Calculations on hexagonal BaZrS₃ (P6₃/mmc) with DFT-PBEsol yield a volume of 24.3 Å³ per atom.
Calculations on Hf3Zr2S5Te5 (P3m1) with r2SCAN+D3(BJ) yield a volume of 26.4 Å³ per atom.
Calculations on trigonal WTaSe₂Te₂ (P3m1) (at 4 GPa) with rev-vdW-DF2 yield a volume of 22.0 Å³ per atom.
Calculations on monoclinic In₇GaAs₈ (Pm) (-0.75% biaxial strain in the (001) plane) with DFT (LDA) yield a volume of 26.5 Å³ per atom.
With rev-vdW-DF2, we obtain for rhombohedral Sc₂Ge₃S₆ (R3m) a volume of 21.0 Å³ per atom.
With DFT (LDA), we obtain for rhombohedral GeTaCSn (R3m) a volume of 18.6 Å³ per atom.
With DFT-PBE, we obtain for Co3Fe (Pm-3m) a volume of 11.2 Å³ per atom.
With SevenNet-0 (machine-learned potential), we obtain for tetragonal TiV₄Si₃ (I4/mcm) (+1.5% biaxial strain in the (001) plane) a volume of 13.6 Å³ per atom.
With PET-OMat-S (machine-learned potential), we obtain for trigonal RuIrCo (P3m1) a volume of 13.2 Å³ per atom.
With MACE-MPA-0 (machine-learned potential), we obtain for rhombohedral Li₃BiS₃ (R3c) (at 5 GPa) a volume of 17.7 Å³ per atom.
Calculations on monoclinic AlB₅N₆ (Cm) with GFN1-xTB (tight binding) yield a volume of 6.8 Å³ per atom.
Calculations on body-centered cubic Ru with DFT-PBEsol yield a volume of 13.7 Å³ per atom. Experiment gives Ru (P63/mmc) a volume of 13.57 Å³/atom (diffraction).
With PET-OMat-S (machine-learned potential), we obtain for orthorhombic HfMoN₂ (Imm2) a volume of 11.1 Å³ per atom.
Calculations on monoclinic Sc₂AlN₃ (C2/m) (-4.5% uniaxial strain along [100]) with DFT-PBEsol yield a volume of 10.1 Å³ per atom.
With PET-OMat-S (machine-learned potential), we obtain for orthorhombic La₂PdNiGa₄ (Amm2) a volume of 20.9 Å³ per atom.
With DFT-PBE, we obtain for rhombohedral SrSnS₃ (R3m) (at 3 GPa) a volume of 23.3 Å³ per atom.